Computed values

Within RPBE, Sr2ZrTiO6 (P4mm) (remark: doubtful: it includes the strain energy of another functional's geometry) is found to have a ΔEf of -3.0 eV atom⁻¹.
Measurements on RuSi (phase not stated) find a formation enthalpy of -67 kJ/mol (298 K). Within DFT-PBE, FeSi-type RuSi is found to have a ΔEf of -0.6 eV atom⁻¹.
The (010) surface of Mg2SnO4 (Pbam) (14.7 Å film) was studied in PBE0@PBE, where its calculated min. direct gap equals 5.531 eV.
Within DFT-PBEsol, Si(001) (C2/m) (14.1 Å layer with hydrogen surface passivation) is found to have an electron affinity of 4.1 eV.
HfTeS2 (P2_1/m) was studied in PBE+D3(BJ), where its ΔEf equals -1.2 eV atom⁻¹.
Within PW91, Pb2TeS (P4/mmm) is found to have an energy of mixing ΔE_mix (reference states: PbTe and PbS, both in space group Fm-3m) of 82.55 meV atom⁻¹.
Within PET-OMat-S (machine-learned potential), Nb3CN2 (I4/mmm) is found to have a Hill-averaged shear modulus GH of 140.1 GPa, an E_VRH of 359.1 GPa, a stiffness matrix element C11 of 476.2 GPa, a stiffness matrix element C12 of 283.8 GPa, a stiffness matrix element C13 of 109.8 GPa and a stiffness matrix element C33 of 520.1 GPa.
Measurements on AuCu (P4/mmm) find a formation enthalpy of -18 kJ/mol (at 320 K, by liquid tin solution calorimetry). L10 AuCu (P4/mmm) was studied in DFT (r2SCAN) (remark: doubtful: it includes the strain energy of another functional's geometry), where its ΔEf equals -0.1 eV atom⁻¹.
L10 CoPt (P4/mmm) was studied in DFT (r2SCAN) (remark: doubtful: it includes the strain energy of another functional's geometry), where its ΔEf equals -0.1 eV atom⁻¹.
Within DFT (r2SCAN), a neutral Bi vacancy in Na3Bi (Fm-3m) (32-atom cell) is found to have an average outward displacement of the defect's nearest neighbors of -0.050 Å and a largest displacement magnitude among host-lattice atoms of 0.216 Å.
Within HSE06@PBE, neutral Sn on the Cd site in CdZnSn2O6 (R3) (40-atom supercell) is found to have a calculated maximum bandgap in the neighbourhood of the Fermi energy of 2.245 eV and a calculated HOMO-LUMO gap of 0.991 eV.
Within DFT-PBEsol, neutral Sc on the In site in Sc3In2N5 (Immm) (pure-element reservoirs, 30-atom supercell) is found to have a defect formation enthalpy ΔHf of -4.5 eV.
Within DFT-PBEsol, Ga substituting for Si in tetragonal WSi2 (I4/mmm) (25% Ga) is found to have a D(E) averaged from about 0.4 eV below to about 0.4 eV above EF of 0.289 states/eV per atom.
A neutral Zr monovacancy in a sheet of HfZr2S6 (27-atom supercell) was studied in hybrid DFT (HSE06), where its calculated maximum bandgap in the neighbourhood of the Fermi energy equals 2.291 eV and its calculated HOMO-LUMO gap equals 2.291 eV.
Measurements on undoped ZrNCl (R-3m) find a band gap of 3.0 eV. Within PBE+D3(BJ), a Se-on-Cl substitution in β-ZrNCl (site fraction 1/8) is found to have a calculated maximum bandgap in the neighbourhood of the Fermi energy of 1.539 eV and a calculated HOMO-LUMO gap of 0.000 eV.
Within MACE-MPA-0 (machine-learned potential), the (001) surface of BaTeO3 (P21/m) (6.8 Å film) is found to have a surface energy of 0.2 J/m².
chalcopyrite MgSnAs2(110) (4.3 Å thick film) was studied in DFT (LDA), where its calculated E_gap equals 1.3 eV.
Within GLLB-SC, SrMgSe2 (P4/mmm) is found to have a hole effective mass (harmonic mean over directions) of 0.445 m_e.
B substituting for C (site 2 of 2) in Si3CGe2 (Cm) (8.33% B) was studied in DFT (r2SCAN), where its D(E) averaged from about 0.4 eV below to about 0.4 eV above EF equals 0.081 states/eV per atom.
Within DFT-PBEsol, a neutral Pt monovacancy in fluorite-type PtIn2 (24-atom supercell) is found to have a D(E) averaged from about 0.4 eV below to about 0.4 eV above EF of 0.437 states/eV per atom.
A slab cut parallel to the (100) plane of VO2 (≈9 Å thick, O → Se substitution at the outermost O sites) was studied in PBEsol+U (remark: doubtful), where its work function Φ equals 5.3 eV.
HfTi3O8 (I-42m) was studied in DFT-PBE (remark: doubtful: it includes the strain energy of another functional's geometry), where its ΔEf equals -3.0 eV atom⁻¹.
Within PBE+D3, a neutral N self-interstitial in SD-Li2PNO2 (pure-element reservoirs, 48-atom supercell) (remark: doubtful: it includes the strain energy of another functional's geometry) is found to have a defect formation enthalpy ΔHf of 4.0 eV.
A Ga-on-Al substitution (next to 6 Al, 6 Ni and 1 Pt) in PtNi3Al4 (R3) (doped with 25% gallium) was studied in DFT-PBE (remark: doubtful), where its D(E) averaged from about 0.4 eV below to about 0.4 eV above EF equals 0.284 states/eV per atom.